Compound & Space group & System & Functional & Remark & Atomic volume [A^3/atom] & experiment \\
\hline
Zn$_{3}$Cd$_{2}$Se$_{3}$Te$_{2}$ & R3m, rhombohedral & at 1 GPa & PBEsol & - & 26.4 & - \\
Al$_{3}$GaIn$_{3}$N$_{7}$ & R3m, rhombohedral & - & HSE06 & - & 12.6 & - \\
TiAu6Sn & C2/m & +2.25% biaxial strain in the (001) plane & MACE-MPA-0 (machine-learned potential) & doubtful: it relaxed to a cell whose proportions differ from the given one's by over 8% & 18.6 & - \\
molybdenum diselenide & R$\bar{3}$m, rhombohedral & - & r2SCAN+rVV10 & - & 20.3 & - \\
ZnRhSi2 & P4/nmm & +4.5% uniaxial strain along [010] & PBEsol & - & 14.4 & - \\
GaCu$_{4}$Y$_{5}$ & P4/mmm, tetragonal & at 4 GPa & MACE-MPA-0 (machine-learned potential) & - & 20.5 & - \\
SnZnCu$_{2}$O$_{4}$ & P1, triclinic & - & r²SCAN & - & 12.5 & - \\
C$_{8}$H$_{6}$O$_{4}$S$_{2}$W & P$\bar{1}$, triclinic & at 3 GPa & r2SCAN+D3(BJ) & doubtful: the cell isn't fully relaxed & 11.1 & C8H6O4S2W (P-1) at ambient pressure: volume = 13.60 Å³/atom (100 K, diffraction) \\
IrNbPb$_{2}$O$_{6}$ & Fm$\bar{3}$m, cubic & - & LDA & - & 12.4 & - \\
germanium carbide & R$\bar{3}$m, rhombohedral & - & PET-MAD-S 1.6 (machine-learned potential) & - & 12.2 & - \\
InCuCl$_{4}$ & C2/m, monoclinic & - & rev-vdW-DF2 & - & 23.0 & - \\
Zr$_{2}$SrBaO$_{6}$ & Amm2, orthorhombic & - & PBEsol & - & 14.4 & - \\